{"compound": "Sr2Ge", "space_group": "Pnma", "method": "revPBE+D3", "computed bandgap [eV]": 0.41}
{"compound": "Si3Ge2C3", "space_group": "Fmm2", "method": "LDA", "computed bandgap [eV]": 0.51}
{"compound": "PtSeTe", "space_group": "P3m1", "method": "PW91", "computed bandgap [eV]": 0.00}
{"compound": "Pb4C3Ge", "space_group": "P-43m", "method": "r2SCAN", "computed bandgap [eV]": 0.00}
{"compound": "PtNi2Cu2Al5", "space_group": "P3m1", "system": "(11-20) surface, 7.9 Å film", "method": "LDA", "computed bandgap [eV]": 0.00}
{"compound": "PdNiSi2", "space_group": "P21/m", "system": "(010) surface, 10.2 Å film", "method": "r2SCAN", "computed bandgap [eV]": 0.00}
{"compound": "FePTe3", "space_group": "R-3", "method": "HSE06", "computed bandgap [eV]": 0.00}
{"compound": "SnPbC2Si12", "space_group": "R3m", "method": "PBEsol", "computed bandgap [eV]": 0.00}
{"compound": "TiSi", "system": "slab cut parallel to the (010) plane, about 8 Å thick, with W for the outermost Ti", "method": "LDA+SOC", "computed bandgap [eV]": 0.00}
{"compound": "HfGeSi2O8", "space_group": "Pmmm", "method": "PBE0@PBE", "computed bandgap [eV]": 4.23}
{"compound": "L10 AgAu", "space_group": "P4/mmm", "method": "PBE", "computed bandgap [eV]": 0.00}
{"compound": "TiPt3", "system": "(111) film, about 9 Å thick", "method": "r2SCAN", "computed bandgap [eV]": 0.00}
{"compound": "Sn2SSe3", "space_group": "Pm", "method": "HSE06@PBE", "computed bandgap [eV]": 1.18}
{"compound": "GeSb2SeTe3", "space_group": "R3m", "system": "two-dimensional structure, 2 layers", "method": "HSE06", "computed bandgap [eV]": 0.15}
{"compound": "ZrSiS", "space_group": "P4/nmm", "measured": "band gap = 0 eV (tetragonal layered, metallic, no gap)", "method": "PBE", "computed bandgap [eV]": 0.00}
{"compound": "CsRbSnCl6", "space_group": "F-43m", "method": "HSE06@PBE", "computed bandgap [eV]": 3.93}
{"compound": "Ag4WO4", "space_group": "I4/mmm", "system": "(001) surface, 7.3 Å film", "method": "HSE06@PBE", "computed bandgap [eV]": 0.71}
{"compound": "SrMgSeTe", "space_group": "R3m", "system": "(11-20) surface, 8.7 Å film", "method": "HSE06", "computed bandgap [eV]": 2.59}
{"compound": "Cu2O", "space_group": "Pn-3m", "system": "(111) surface, 9.8 Å film", "measured": "bulk Cu2O (Pn-3m): band gap = 2.0 eV (0 K)", "method": "HSE03", "computed bandgap [eV]": 1.64}
{"compound": "LiInBr2I2", "space_group": "P2/m", "method": "PBE+D3(BJ)", "computed bandgap [eV]": 1.43}
{"compound": "B1 MgSe", "system": "(110) surface, 9.7 Å film", "measured": "bulk MgSe (zinc blende, F-43m): band gap = 4.05 eV (300 K)", "method": "LDA", "computed bandgap [eV]": 0.61}
{"compound": "vacancy-ordered double perovskite Rb2SnBr6", "space_group": "Fm-3m", "method": "PBE", "computed bandgap [eV]": 1.30}
{"compound": "Al3InP2As2", "space_group": "Fmm2", "method": "AM05", "computed bandgap [eV]": 1.27}
{"compound": "WMoSe3Te", "space_group": "P2/m", "system": "sheet, 2 layers", "method": "HSE06@PBE", "computed bandgap [eV]": 1.60}